Within r2SCAN+D3, Zr₂HfRbI₆ (P-1) (nonmagnetic calculation) is found to have a theoretical bandgap of 0.32 eV.
Within r2SCANh, ZnSr₂Ge₂O₇ melilite is found to have a theoretical bandgap of 4.74 eV. Experiment gives ZnSr2Ge2O7 (P-421m) a band gap of 4.31 eV (powder, 295 K, diffuse reflectance).
Within r2SCAN+rVV10, LiAuSe (Cmcm) is found to have a theoretical bandgap of 1.75 eV.
Within HSE06 with spin-orbit coupling, NiK₂As₂ (Cmcm) is found to have a theoretical bandgap of 1.40 eV.
Rh₈P₃ (Pm-3m) was studied in r2SCAN meta-GGA, where its theoretical bandgap equals 0.00 eV.
MgMnO2 (C2/c) was studied in PBE+U, where its theoretical bandgap equals 2.12 eV.
LuYO2I2 (Pmma) was studied in HSE06 hybrid DFT, where its theoretical bandgap equals 4.32 eV.
Sn₂RbBr₅ (I4/mcm) was studied in HSE06 hybrid DFT, where its theoretical bandgap equals 3.02 eV. When it is measured, the optical gap is 3.2 eV (powder, optical spectroscopy).
BiMgNa (F-43m) was studied in HSE06 hybrid DFT, where its theoretical bandgap equals 0.55 eV.
Sr₃Sb₂O₈ (R-3m) was studied in r2SCAN meta-GGA, where its theoretical bandgap equals 3.44 eV.
Within DD-r2SCANH, LiAlF4 (I-4m2) is found to have a theoretical bandgap of 14.46 eV.
MnMg₂BaH₈ (P-3m1) was studied in r2SCAN meta-GGA, where its theoretical bandgap equals 1.13 eV.
Within r2SCANh, BeMgH₄ (Cmcm) is found to have a theoretical bandgap of 4.24 eV.
Within HSE06 hybrid DFT, BiCs₃Br₆ (Fm-3m) is found to have a theoretical bandgap of 4.24 eV.
Within DFT (PBE), TbTaO4 (P2/c) (remark: 4f levels left out) is found to have a theoretical bandgap of 4.06 eV. Experiment gives TbTaO4 (C2/c) a band gap of 4.0 eV (optical transmittance).
CrAgOF₅ (Cm) was studied in HSE06 hybrid DFT, where its theoretical bandgap equals 2.13 eV.
TlI (R-3) was studied in HSE06 hybrid DFT, where its theoretical bandgap equals 2.75 eV. In the lab, TlI (Cmcm) shows a band gap of 2.79 eV.
ThOF₂ (P-3c1) was studied in DD-r2SCANH with spin-orbit coupling, where its theoretical bandgap equals 8.26 eV.
Within DFT (PBE), Li2BeS2 (P-4m2) is found to have a theoretical bandgap of 2.56 eV.
Within DFT (PBE), TbCr2Si2 (I4/mmm) (remark: 4f levels left out) is found to have a theoretical bandgap of 0.00 eV.
MnB₄O₆N (I-4m2) was studied in r2SCAN meta-GGA, where its theoretical bandgap equals 0.11 eV.
Within HSE06 hybrid DFT, Ir2TeI4 (P-1) is found to have a theoretical bandgap of 1.86 eV.
YTlCl₄ (P2/c) was studied in r2SCAN+rVV10, where its theoretical bandgap equals 4.47 eV.
Within HSE06 hybrid DFT, NdLiO₂ (R-3m) (remark: 4f levels left out) is found to have a theoretical bandgap of 5.44 eV.
Within HSE06 hybrid DFT, LuAlO3 (C2/c) is found to have a theoretical bandgap of 5.40 eV.
Within HSE06 hybrid DFT, Mg₂O₃H₃Cl (Pm) is found to have a theoretical bandgap of 5.52 eV.
RbLuF4 (P-3m1) was studied in HSE06 hybrid DFT, where its theoretical bandgap equals 8.77 eV.
Cs2NaGaF6 (P-3m1) was studied in HSE06 hybrid DFT, where its theoretical bandgap equals 8.28 eV.
Nb₆Li₃O₁₁ (P-3m1) was studied in r2SCAN meta-GGA, where its theoretical bandgap equals 0.00 eV.
LaSe₂ (P2₁/c) was studied in HSE06 hybrid DFT, where its theoretical bandgap equals 0.67 eV. In experiments on LaSe2 (P21/c), the band gap is 1.06 eV (film, optical transmission).
Within DFT (PBE), W₂Ho₃B₁₀ (C2/m) (remark: 4f levels left out) is found to have a theoretical bandgap of 0.00 eV.
Al₂Cs₅F₁₁ (P4/mmm) was studied in HSE06 hybrid DFT, where its theoretical bandgap equals 8.04 eV.